When Cd2PbSnS4 (Cmmm, no. 65) is calculated with LDA, the calculated band gap is 0.00 eV.
We ran GGA-PBE on CsNaTe (P4/nmm, no. 129) and found that its volume is 41.4 Å³ per atom.
We ran optB88-vdW on PtSTe (R3m, no. 160) and found that its energy of formation is -0.04 eV per atom.
We ran GW (G0W0@LDA) on CaF2 (Fm-3m) (-1% biaxial strain in the (001) plane) and found that its calculated band gap is 11.08 eV. In the lab, unstrained CaF2 (Fm-3m) shows a band gap of 12.0 eV.
When baddeleyite-type TiO2 (+3% shear, axes [001] and [010]) is calculated with CHGNet 0.3.0 (machine-learned potential), the energy relative to the unstrained cell is 0.809 meV/atom and the shear stress is 0.754 GPa.
When TaNbO5 (Pmc21) is calculated with HSE06@PBE, the calculated smallest direct gap is 4.548 eV.
We ran MACE-MPA-0 (machine-learned potential) on CrTiZrN3 (P3m1) and found that its elastic constant C44 is 130.2 GPa, its Poisson's ratio (Hill average) is 0.294, its longitudinal speed of sound in a polycrystal is 7.819 km/s, its transverse speed of sound in a polycrystal is 4.226 km/s and its elastic Debye temperature is 652.8 K.
We ran r²SCAN on bcc Fe (Im-3m) and found that its net moment is 2.61 μB per atom. When it is measured, the saturation moment per atom is 2.2 μB (bcc, 0 K).
We ran PET-MAD-S 1.6 (machine-learned potential) on ordered Zr0.5Ti0.5O2 (P-4m2, no. 115) (P = 12 GPa) (remark: without LO-TO splitting) and found that its top optical phonon is 726 cm⁻¹. When Zr0.5Ti0.5O2 (zirconium titanate, Zr/Ti disordered, Pbcn) at ambient pressure is measured, the highest zone-centre phonon is 790 cm⁻¹ (powder, Raman spectroscopy).
When SiO2 (P6_222, no. 180) is calculated with GGA-PBE, the lowest optical phonon at the zone centre (negative if imaginary) is -56.74 cm⁻¹ and the mean electronic relative permittivity is 2.354. Experiment gives SiO2 (amorphous) an electronic permittivity of 2.15 (high-frequency dielectric constant).
When PbZnSeTe (Pmm2, no. 25) is calculated with PBE+D3(BJ), the density is 6.823 g/cm³, the mean distance to the nearest neighbour is 2.714 Å, the lattice constant a is 4.279 Å, the lattice constant b is 5.789 Å, the lattice constant c is 4.707 Å and the mean distance from the Pb site to its 8 nearest neighbours is 3.314 Å.
We ran PET-OMat-S (machine-learned potential) on Ru7Co (Im-3m, no. 229) and found that its energy of formation is 0.58 eV per atom.